First-principles data

According to PBEsol, Cs1 Er1 Se4 (P4/nbm) (remark: not the ground state) has a ΔH$_f$ of -1.2 eV per atom.

According to vdW-DF-cx, a (010)-oriented surface of GeSn$_2$N$_4$ (P2$_1$/m, no. 11) (thickness t = 6.6 Å) has an electron affinity χ of 5.3 eV.

At the PET-OMAD-S (machine-learned potential) level, a (010)-oriented surface of TiIrSi$_2$ (P2$_1$/m, no. 11) (thickness t = 4.0 Å) shows an E$_{surf}$ of 1.8 J m⁻².

At the PBE level, a (11$\bar{2}$0)-oriented surface of hexagonal MoP (thickness t = 6.5 Å) shows an electronic density of states near the Fermi level (within about 0.2 eV) of 0.759 states/eV per atom.

At the PBEsol level, NbAs2 (C2/m) shows a ΔH$_f$ of -0.6 eV per atom.

According to r2SCAN, SrCdSnH$_2$ (P3m1, no. 156) has a lowest zone-centre optic mode frequency (negative when imaginary) of 79.20 cm^-1.

According to PET-OMat-S (machine-learned potential), ordered Cd$_{0.5}$Mg$_{0.375}$Zn$_{0.125}$Se$_{0.375}$Te$_{0.625}$ (Pm, no. 6) has a B$_0$ of 38 GPa.

At the PBE level, a (110)-oriented surface of Li$_3$Sb (Fm$\bar{3}$m, no. 225) (thickness t = 11.5 Å) (remark: doubtful: it includes the strain energy of another functional's geometry) shows an E$_{surf}$ of 0.6 J m⁻².

At the HSE06@PBE level, 3C-SiC shows a calculated smallest direct gap of 5.740 eV. Measurements on it find a smallest direct gap of 6.0 eV (3C, 298 K).

According to r2SCAN, a substitutional carbon impurity at the germanium site (C$_{\mathrm{Ge}}$) (site 1 of 4) in ordered Sn$_{0.125}$Si$_{0.375}$Ge$_{0.5}$ (P1, no. 1) (1 out of 16) has a lattice parameter a of 3.958 Å, a length of lattice vector b of 6.850 Å, a c-axis length of 6.882 Å, a ⟨d$_{NN}$⟩ (dopant site, 4-fold coordination) of 2.032 Å and a relative variation of the volume per atom of -4.190 %.

According to PBEsol, a (100)-oriented surface of gamma-TiCu (P4/nmm, no. 129) (thickness t = 6.2 Å) has a vacuum work function of 3.7 eV.

At the PBEsol level, the (010) surface of TaNbB2 (Amm2) (4.9 Å film) shows an E$_{surf}$ of 4.3 J m⁻².

At the LDA level, a (010)-oriented surface of ZrTi$_2$N$_3$ (Immm, no. 71) (thickness t = 6.6 Å) shows a vacuum work function of 3.2 eV.

According to PBE, rock-salt TaC (Fm-3m) has a lattice parameter a of 4.474 Å, a ρ of 14.31 g/cm³, an average nearest-neighbor distance ⟨d$_{NN}$⟩ of 2.237 Å and a minimum distance between any two atoms of 2.237 Å. Measurements on it find a = 4.453 Å (polycrystal, X-ray diffraction) and a density of 14.3 g/cm³ (face-centred cubic).

At the r²SCAN+rVV10 level, ordered HfS$_{0.5}$Se$_{0.5}$Te (Cm, no. 8) (remark: doubtful: it includes the strain energy of another functional's geometry) shows a ΔH$_f$ of -1.3 eV per atom.

According to RPBE+D3, a (010)-oriented surface of Sb$_2$SeTe$_2$ (Cm, no. 8) (thickness t = 8.4 Å) (remark: doubtful: it includes the strain energy of another functional's geometry) has an E$_{surf}$ of 0.5 J m⁻².